Calculated properties

r2SCAN meta-GGA run on Sc4Bi3Se in Cmmm, #65, Immm ordering, 42% unlike pairs finished: V/N = 26 Å³/atom
PET-OMAD-S (machine-learned potential) run on CaZnSb2 in I4/mmm, #139 finished: V/N = 25 Å³/atom
DFT-LDA run on Pt2CuGa in P4/mmm finished: V/N = 14 Å³/atom
r2SCAN meta-GGA run on Sc2In2AlN5 in R3m, #160 finished: V/N = 11 Å³/atom
DFT (PBEsol) run on Ti2Ag in I4/mmm, #139 finished: V/N = 17 Å³/atom
PET-OMAD-S (machine-learned potential) run on Nb3TiC2Sn2 in P3m1 finished: V/N = 15 Å³/atom
rev-vdW-DF2 run on Ti2S3Se in P3m1, #156 finished: V/N = 19 Å³/atom
r2SCAN meta-GGA run on NbRu6Si5 in Cmmm, #65 finished: V/N = 13 Å³/atom
PET-OMat-S (machine-learned potential) run on IrCo5 in P-62m, #189 finished: V/N = 12 Å³/atom
PET-OMat-S (machine-learned potential) run on Ta2Nb2Ru5Co in Cm, #8, Cm ordering, 80% unlike pairs finished: V/N = 15 Å³/atom
DFT (PBEsol) run on MnNi6Cu in P4/mmm, #123 finished: V/N = 11 Å³/atom
PET-MAD-S 1.6 (machine-learned potential) run on Tl4SnSe8 in R3m finished: V/N = 29 Å³/atom
DFT (PBEsol) run on In2Ga5P7 in R3m, #160, +4.5% [0001] uniaxial strain finished: V/N = 22 Å³/atom
r2SCAN meta-GGA run on Sb4N6O in Pnnm, #58 finished: V/N = 21 Å³/atom
rev-vdW-DF2 run on rock-salt TaC in Fm-3m finished: V/N = 11 Å³/atom [experiment: volume 11.04 Å³/atom (diffraction)]
DFT (PBEsol) run on Pt2PdFe9 in P4/mmm finished: V/N = 12 Å³/atom
DFT (PBEsol) run on BaCu3O4 in Pm-3n finished: V/N = 12 Å³/atom [experiment: BaCu3O4 (Cmmm): volume 14.97 Å³/atom (diffraction)]
MACE-MPA-0 (machine-learned potential) run on Mn3NbZn8 in P3m1, at 10 GPa finished: V/N = 13 Å³/atom
r2SCAN meta-GGA run on TaNbN in Cm, #8, biaxial ε∥ = -1.5%, (001) plane finished: V/N = 13 Å³/atom
MACE-MPA-0 (machine-learned potential) run on Ga2AsSb in R3m, #160, biaxial ε∥ = +1%, (10-10) plane finished: V/N = 27 Å³/atom
DFT (PBEsol) run on RbCo3O6 in C2/m, #12 finished: V/N = 13 Å³/atom
DFT (PBEsol) run on Pb5MgSe3Te3 in P3m1, #156, biaxial ε∥ = -1.5%, (11-20) plane finished: V/N = 29 Å³/atom
DFT (PBEsol) run on InGaAlSb3 in P3m1, #156 finished: V/N = 31 Å³/atom
DFT (PBEsol) run on CaUSi4 in C2/c, #15 finished: V/N = 18 Å³/atom
MACE-MPA-0 (machine-learned potential) run on MgGeSbAs in C2 finished: V/N = 29 Å³/atom
HSE06 hybrid DFT run on Pt3Se4 in C2/m, #12 finished: V/N = 20 Å³/atom
DFT-LDA run on HgSnSe in P3m1, #156 finished: V/N = 25 Å³/atom
PET-OMat-S (machine-learned potential) run on Sr6AgPt in P3, #143 finished: V/N = 45 Å³/atom
MACE-MPA-0 (machine-learned potential) run on Pb2TaO4 in I4/mmm, #139 finished: V/N = 16 Å³/atom
SCAN+rVV10 run on Zn2Al2S2Se3 in P-3m1, #164 finished: V/N = 21 Å³/atom
r2SCAN meta-GGA run on L12 TiPt3, -3% [110] uniaxial strain finished: V/N = 15 Å³/atom [experiment: unstrained TiPt3 (Pm-3m): volume 14.80 Å³/atom (diffraction)]
DFT (PBEsol) run on Ti2MnPt2CuMg2 in P-4m2, #115 finished: V/N = 14 Å³/atom